Computed values

Ga$_4$S$_4$TeSe in #44 (fixed Al$_4$S$_4$TeSe cell) was studied in HSE06, where its computed smallest direct gap equals 3.104 eV.
Within PBEsol, SnSi5C6 in P3m1 is found to have a computed band gap of 0.7 eV.
Within PET-MAD-S 1.6 (machine-learned potential), titanium mononitride in #194 is found to have a volume of 10 Å³/atom. When TiN (Fm-3m) is measured, the volume is 9.51 Å³/atom (diffraction).
Within r²SCAN+rVV10, CoAl4 in R-3m is found to have a volume of 14 Å³/atom.
Within LDA, Ba2AuCu in R3m is found to have a density of states within about 0.2 eV of the Fermi level of 0.677 states/eV per atom and a mean Fermi velocity of 3.516 10⁵ m/s.
Within MACE-MPA-0 (machine-learned potential), ZrCo$_2$As$_2$ (zirconium cobalt arsenide) in #139 (fixed ZrCo$_2$P$_2$ cell) (remark: without LO-TO splitting) is found to have a highest zone-center phonon frequency of 393 cm-1.
CaMg$_3$Se$_4$ (calcium magnesium selenide) in #8 was studied in r2SCAN, where its highest zone-centre vibration of the computed cell equals 303.2 cm⁻¹.
Within HSE06, ilmenite-type CuVO$_3$ in #148 is found to have a formation energy of -1.7 eV/atom.